Simulation summary

Crystal	Symmetry	Case	Method	Result	experiment
SrAgSCl	P4/nmm	-	DFT-PBEsol	hole mass (harmonic mean over directions) 0.807 m_e; shear modulus (Hill average) 18.70 GPa; Young's modulus (Hill average) 49.70 GPa; elastic constant C11 79.49 GPa; elastic constant C12 32.27 GPa	-
hexagonal BN	P-6m2, #187	-	optB86b-vdW	volume 8.8 Å³ per atom	BN (F-43m): volume 5.91 Å³/atom (diffraction)
orthorhombic ordered CdS0.25Se0.75	Pmn21, #31	-	DFT-PBEsol	lowest optical phonon at the zone centre (negative if imaginary) 33.58 cm⁻¹	-
cubic IrGe	P213, #198	in the CoGe lattice	DFT-HSE06	density of states within about 0.2 eV of the Fermi level 0.062 states/eV per atom	-
hexagonal PtCd5	P-62m, #189	-	DFT-r2SCAN	resistivity from phonons at 300 K (in the basal plane) 9.337 μΩ cm; resistivity from phonons at 300 K (along c) 7.887 μΩ cm; electron-phonon coupling constant λ 0.391; electrons' mean free path at 300 K 12.92 nm	-
Pt7Ni	Fm-3m	+2% biaxial strain in the (001) plane	DFT (LDA)	density of states within about 0.2 eV of the Fermi level 1.796 states/eV per atom; spin polarisation near the Fermi level -22.91 %; largest spin moment on one atom 0.821 μB	-
AgLi2PS4	I-42m	+2.25% shear strain between [100] and [001]	PET-OMat-S (machine-learned potential)	energy relative to the unstrained cell 0.584 meV/atom; shear stress 0.403 GPa	-
rhombohedral ScGaCO	R-3m, #166	-	DFT-r2SCAN	lowest optical phonon at the zone centre (negative if imaginary) 106.4 cm⁻¹	-
TiAuCl6	P-1	on the lattice of ZrAuCl6	r2SCAN+D3(BJ)	largest spin moment on one atom 0.403 μB	-
tetragonal Mn2CoZn	P4mm, #99	P = 5 GPa	HSE12s	calculated band gap 0.00 eV	-
Nb2TiSnS8	P-1	-1.5% uniaxial strain along [001]	HSE06+D3(BJ)	calculated band gap 0.00 eV	-
orthorhombic ZrRhNiCu	Pmmm, #47	uniaxial strain ∥ [001]: +4.5%, transverse dimensions constant	DFT-PBEsol	density of states within about 0.2 eV of the Fermi level 0.235 states/eV per atom; mean Fermi velocity 3.491 10⁵ m/s; energy relative to the unstrained cell 21.48 meV/atom; uniaxial stress, positive in tension 10.77 GPa	-
tetragonal LuCu2GaS4	I-4, #82	-	DFT-PBEsol	lowest optical phonon at the zone centre (negative if imaginary) 57.02 cm⁻¹; mean electronic relative permittivity 7.990; long-wavelength refractive index (mean over directions) 2.827	-
cubic RuCuP	F-43m, #216	in the RuPdP lattice	PET-OMAD-S (machine-learned potential)	lowest optical phonon at the zone centre (negative if imaginary) 193.8 cm⁻¹	-
BaGa2Te4	Cccm	-	r2SCAN+D4	formation energy -0.93 eV per atom	-
monoclinic Nb6Pt3CuNi2	C2/m, #12	-	DFT-HSE06	density of states within about 0.4 eV of the Fermi level 0.497 states/eV per atom	-